First-principles data

hexagonal Ni$_{3}$Ru$_{3}$Ge$_{2}$Si in P-62m, no. 189 was studied in SCAN, where its electronic density of states near the Fermi level (within about 0.2 eV) equals 0.883 states/eV per atom.
Within PBEsol, BaPtZn in P63/mmc (+1% uniaxial strain along [11-20]) is found to have a computed band gap E$_{g}$ of 0.00 eV.
Within r²SCAN, Sn7Ge3PbSi in P3m1 (at 1.5 GPa) is found to have an electronic density of states near the Fermi level (within about 0.4 eV) of 0.066 states/eV per atom.
Within MS0, zinc-blende SiGe (-0.5% uniaxial deformation along [110]) is found to have a V/N of 21.2 Å3/atom.
hexagonal CaSrNI in P-6m2, no. 187 was studied in PBEsol, where its average electron effective mass equals 0.63 m_0.
Within PET-OMat-S (machine-learned potential), tetragonal CSi$_{11}$ in P-4m2, no. 115 is found to have a V/N of 18.5 Å3/atom.
Within PET-MAD-S 1.6 (machine-learned potential), Sc5Al3N8 in R-3m is found to have a lowest optical phonon frequency at Γ (imaginary shown as negative) of 91.52 cm-1, an isotropic average of the lattice thermal conductivity tensor at 300 K of 21.18 W m⁻¹ K⁻¹, a 300 K lattice thermal conductivity (LTC) transverse to the c axis of 21.22 W m⁻¹ K⁻¹, a c-axis lattice thermal conductivity at 300 K of 21.08 W m⁻¹ K⁻¹ and an average lattice thermal conductivity of the isotopically pure crystal at 300 K of 21.18 W m⁻¹ K⁻¹.
monoclinic BiSbAlS$_{4}$Br in Cm, no. 8 ((001) in-plane biaxial strain of -2.4%, no out-of-plane cell relaxation) was studied in HSE06+D3(BJ), where its computed E$_{g}$ (direct) equals 2.198 eV, its strain energy E$_{s}$ equals 11.54 meV atom⁻¹ and its average in-plane stress (tensile positive) equals -3.735 GPa.
Within AM05, B4AlSb3As2 in Imm2 is found to have an electronic density of states near the Fermi level (within about 0.2 eV) of 0.077 states/eV per atom.
monoclinic CdBeMg$_{4}$Te$_{6}$ in Cm, no. 8 was studied in r²SCAN, where its density ρ equals 4.266 g/cc, its mean distance to the closest neighbouring atom equals 2.658 Å, its lattice parameter a equals 7.762 Å, its length of lattice vector b equals 13.46 Å, its lattice constant c equals 7.336 Å and its β angle of the conventional unit cell equals 90.06 deg.
Within WC, tetragonal ScY$_{2}$Mg$_{3}$ in P4/mmm, no. 123 is found to have a computed band gap E$_{g}$ of 0.00 eV.
cubic Al$_{3}$InSb$_{4}$ in P-43m, no. 215 (under 3 GPa pressure) was studied in DD-PBE0, where its computed E$_{g}$ (direct) equals 1.280 eV.
Within r²SCAN, rhombohedral In$_{2}$O$_{3}$ in R-3, no. 148 (strained +0.75% in shear between [11-20] and [1-100]) (remark: without LO-TO splitting) is found to have an ω$_{max}$(Γ) of 611 cm-1. Experimentally, unstrained In2O3 (cubic bixbyite, Ia-3) has a highest zone-centre phonon of 636.2 cm⁻¹ (single crystal, 10 K, Raman spectroscopy).
Within r²SCAN, SrYAl4 in I-4m2 is found to have a V/N of 24.9 Å3/atom.
GaPS₂Se₂ in #1 was studied in PET-OMAD-S (machine-learned potential), where its ΔH$_{f}$ equals -0.34 eV atom⁻¹.
Within HSEsol, Ca4Bi2O in I4/mmm is found to have a computed E$_{g}$ (direct) of 1.697 eV.
tetragonal Al$_{2}$AgNiRu in I4mm, no. 107 ((001) biaxial strain, ε = +1.5%) was studied in optB86b-vdW, where its V/N equals 13.9 Å3/atom.
Within HSE06, AgGa2Ge in P4/mmm (on the lattice of MgGa2Ge) is found to have a computed band gap E$_{g}$ of 0.00 eV.
orthorhombic InRh$_{3}$Mg$_{2}$ in Cmmm, no. 65 (under uniaxial strain of -2.25% in the [100] direction, other dimensions fixed) was studied in PET-OMat-S (machine-learned potential), where its strain energy E$_{s}$ equals 5.806 meV atom⁻¹ and its stress along the uniaxial loading direction (positive for tension) equals -5.361 GPa.
Within HSE06, tetragonal GaInMg$_{2}$Ag$_{4}$ in P4/mmm, no. 123 is found to have a lowest optical phonon frequency at Γ (imaginary shown as negative) of 17.25 cm-1.
cubic SnCu$_{4}$Ni in F-43m, no. 216 was studied in PBEsol, where its V/N equals 12.9 Å3/atom.
Within HISS, Zr2N2Se in P63/mmc (at 8 GPa) is found to have a computed E$_{g}$ (direct) of 3.016 eV.
SnZnSe2 in P63mc was studied in sX-LDA, where its computed E$_{g}$ (direct) equals 0.906 eV and its hole effective mass m$_{h}$* harmonically averaged over directions equals 0.352 m_0.
tetragonal AgHf in P4/nmm, no. 129 was studied in PBEsol, where its V/N equals 18.8 Å3/atom.